- argutite (germanium oxide), (0 0 1)-oriented surface, film thickness 8.7 Å: DFT (LDA) valence band maximum below the vacuum level 7.31 eV
- ordered SnS₁.₅Se₀.₅ in Pm, isolated sheet, 2L: PBE+D3(BJ) valence band maximum below the vacuum level 6.21 eV
- Ge₃SSeTe in Cm, (0 1 0)-oriented surface, film thickness 6.0 Å: PW91 valence band maximum below the vacuum level 5.08 eV
- NbSiC₂ in R3m, (11-20)-oriented surface, film thickness 6.4 Å: DFT-PBE valence band maximum below the vacuum level 4.09 eV
- zinc-blende CdTe in F-43m, (110) surface, 7.0 Å film: HSE06@PBE valence band maximum below the vacuum level 5.71 eV; vs observed: ionisation energy = 5.78 eV ((110) face, photothreshold)
- thenardite (anhydrous sodium sulfate), (0 0 1)-oriented surface, film thickness 9.4 Å: DFT (LDA) valence band maximum below the vacuum level 7.09 eV
- ZrO₂ (zirconium oxide), (100) slab, thickness ≈ 8 Å, S substituted for the outermost O: DFT-PBEsol valence band maximum below the vacuum level 6.57 eV
- GaAl₂Sb₃ in Imm2, (1 0 0)-oriented surface, film thickness 8.7 Å: LAK valence band maximum below the vacuum level 4.91 eV
- LiAlO2 in P41212, (001) surface, 7.8 Å film: DFT-PBEsol valence band maximum below the vacuum level 6.32 eV
- TlBiSeTe in R3m, (11-20) surface, 4.4 Å film: optB88-vdW valence band maximum below the vacuum level 4.87 eV
- In₃GaTe₂Se₂ in Cm, isolated sheet, 2L: DFT-HSE06 (remark: doubtful) valence band maximum below the vacuum level 5.67 eV
- wurtzite CdSe in P63mc, (10-10) surface, 7.6 Å film: PBE+D3(BJ) valence band maximum below the vacuum level 5.72 eV; vs observed: CdSe (P63mc): ionisation energy = 6.62 eV (photoemission)
- ordered Ge₀.₅Si₀.₅O₂ in Cmmm, (1 0 0)-oriented surface, film thickness 9.2 Å: DFT-PBE valence band maximum below the vacuum level 7.77 eV
- Ga₂AlN₃ in Imm2, (0 1 0)-oriented surface, film thickness 19.1 Å: DFT-PBE valence band maximum below the vacuum level 5.85 eV
- rutile titania in P4₂/mnm, (1 1 0)-oriented surface, film thickness 12.9 Å: DFT-PBEsol valence band maximum below the vacuum level 7.38 eV; vs observed: ionisation energy = 8.2 eV ((110) face)
- B₂NP in P3m1, (11-20)-oriented surface, film thickness 7.2 Å: DFT (LDA) valence band maximum below the vacuum level 5.14 eV
- BiSbSeTe₂ in C2/m, isolated sheet, 1L: DFT (LDA) valence band maximum below the vacuum level 5.38 eV
- Sb₂OTe₂ in C2/m, isolated sheet, 1L: HSEsol valence band maximum below the vacuum level 5.06 eV
- rhombohedral antimony tritelluride in R-3m, isolated sheet, 2L: DFT (LDA) valence band maximum below the vacuum level 5.07 eV
- α-ScHO₂, (0 1 0)-oriented surface, film thickness 8.1 Å: DFT-PBE valence band maximum below the vacuum level 5.63 eV
- Cs2SiF6 in Fm-3m, (110) surface, 12.5 Å film: optB88-vdW valence band maximum below the vacuum level 8.15 eV
- BaBiO2Cl in Cmcm, (100) surface, 5.8 Å film: r²SCANh valence band maximum below the vacuum level 6.92 eV
- GaAlP2 in P3m1, (11-20) surface, 7.8 Å film: HSE06@PBE valence band maximum below the vacuum level 6.15 eV
- InAs (indium(III) arsenide), (110) slab, slab thickness of about 9 Å: HSE06@PBE valence band maximum below the vacuum level 5.22 eV